Benchmark for elpasolite Cs2NaLuBr6 (Fm-3m)

Lattice constant a
- expt.: 11.233 Å (elpasolite (cubic K2NaAlF6 type), powder X-ray diffraction)
- expt.: 11.23 Å
- calculated, HSE06: 11.37 Å